ordered Sn0.25Si0.75 (space group R3m, No. 160), (11-20) surface, d_slab = 6.1 Å, hydrogen termination / DFT-PBEsol / IP: 4.73 eV
W2MoN3 (space group Pmn2_1, No. 31) / r²SCAN+rVV10 / DOS within ~0.4 eV of EF: 0.521 states/eV per atom
aluminum antimonide (space group F-43m, No. 216), (110) surface, d_slab = 13.1 Å / LAK / calculated min. direct gap: 1.810 eV [measured: bulk AlSb (zincblende, F-43m): smallest direct gap = 2.3 eV (0 K, at zone centre)]
WMoSeTe3 (space group Pm, No. 6) / rev-vdW-DF2 / ΔHf: -0.26 eV per atom
BiSb3Se2S4 (space group Cm, No. 8) / PET-OMAD-S+D3(BJ) (machine-learned potential) / volume per atom: 23.6 A^3/atom
ZrCuSiP (space group P4/nmm, No. 129), (100) surface, d_slab = 3.6 Å / DFT-PBEsol / work function φ: 4.62 eV
alpha-germanium monoselenide, two-dimensional crystal, 2L / GLLB-SC / calculated min. direct gap: 1.761 eV [measured: GeSe (Pnma): smallest direct gap = 1.52 eV (nanostructure, 4 layers, diffuse reflectance)]
α-lead monoxide (space group P4/nmm, No. 129), two-dimensional crystal, 3L / DFT (LDA) / E_vac − E_CBM: 2.83 eV
Ta3VZr4C4N4 (space group P3m1, No. 156) / SevenNet-l3i5 (machine-learned potential) / second-order elastic constant C44: 60.46 GPa / maximum phonon frequency at Γ (simulation cell): 683.8 cm-1 / energy of mixing ΔE_mix (reference states: TaZrCN and VZrCN, both in space group P3m1): -0.920 meV per atom
ThMn2Ge2 (space group I4/mmm) / SevenNet-l3i5 (machine-learned potential) / ΔHf: -0.50 eV per atom
In2PN (space group P-4m2, No. 115) / DFT-r2SCAN (remark: doubtful: it includes the strain energy of another functional's geometry) / energy of mixing ΔE_mix (reference states: InP and InN, both in space group F-43m): 158.5 meV per atom
HfTiNb2N4 (space group Pmm2, No. 25) / DFT (LDA) / DOS within ~0.4 eV of EF: 0.402 states/eV per atom
chromium monotelluride (space group Fm-3m, No. 225), (001) surface, d_slab = 17.2 Å / BLYP / DOS within ~0.2 eV of EF: 0.461 states/eV per atom / near-EF spin polarization: 92.17 % / largest single-site spin moment (m_max): 3.798 Bohr magnetons
Ga2InP3 (space group P3m1, No. 156) / B3LYP / calculated widest DOS gap near the Fermi level EF: 2.172 eV / calculated energy gap between occupied and unoccupied states: 2.172 eV
Li2TaNbO6 (space group R-3, No. 148), (11-20) surface, d_slab = 10.3 Å / DFT (LDA) / IP: 7.31 eV
Hf3ZrSe6S2, two-dimensional crystal / DFT-r2SCAN / IP: 6.06 eV
ordered MoTe0.5S1.5 (space group Cm, No. 8) / PBE0@PBE / calculated bandgap: 1.68 eV
SnGeSi2O8 (space group Pm, No. 6) / mBJ / harmonic mean of the directional hole effective masses: 1.721 m_0
TiGeSi (space group Fdd2, No. 43), Ga-on-Si substitution, 1/12 substitution / DFT-PBEsol / a-axis lattice constant: 4.883 angstrom / lattice constant b: 8.640 angstrom / lattice constant c: 8.370 angstrom / mean dopant-site bond length (CN = 10): 2.734 angstrom / atomic volume change ΔΩ/Ω0: 0.620 %
K2Li8TaNbO10 (space group P1) / DFT-PBE (remark: doubtful: it includes the strain energy of another functional's geometry) / energy of mixing ΔE_mix (reference states: KLi4NbO5 and KLi4TaO5, both in space group P-1): -0.463 meV per atom
marcasite-type osmium diphosphide, (010) surface, d_slab = 17.7 Å / revTPSS / calculated min. direct gap: 0.714 eV
SrCaPd2In (space group Cc, No. 9) / DFT-r2SCAN / Sr–neighbour distance averaged over the 15 closest atoms: 3.489 angstrom / Ca–neighbour distance averaged over the 15 closest atoms: 3.485 angstrom
ZrCuSiAs (space group P4/nmm), neutral Cu-on-As antisite, 32-atom cell, from the pure elements / DFT-PBEsol / ΔEf: 1.76 eV
Sn3Te2Se4, two-dimensional crystal / DFT-PBE / E_vac − E_CBM: 5.03 eV
In2CTe (space group R3m, No. 160), (11-20) surface, d_slab = 6.0 Å / PET-OMat-S (machine-learned potential) / E_surf: 0.47 J/m^2
ordered Ge1.5Si1.5N4 (space group R-3m, No. 166), neutral Si vacancy (4-fold site), periodic cell with 28 atoms / DFT-PBE (remark: doubtful) / total magnetic moment per cell: 0.198 Bohr magnetons / largest single-site spin moment (m_max): 0.055 Bohr magnetons
CsRbGa2S4 (space group C2), (100) surface, 14.1 Å film / PBE+D4 / E_vac − E_CBM: 2.19 eV
SiAl7 (space group P4/mmm, No. 123), Sn-on-Si substitution, 1/8 substitution / DFT-r2SCAN / substitutional energy: 0.60 eV
BaSrAu4O8 (space group I-4, No. 82) / DFT-PBE / calculated bandgap: 1.44 eV
Hf2TiC3 (space group P-3m1, No. 164) / optB88-vdW / DOS within ~0.4 eV of EF: 0.151 states/eV per atom
In2AlGa3Sb2As4 (space group C2, No. 5) / DFT-PBEsol / calculated bandgap: 0.00 eV
WMoP2I2 (space group Pmc2_1, No. 26) / DFT-r2SCAN / DOS within ~0.4 eV of EF: 0.545 states/eV per atom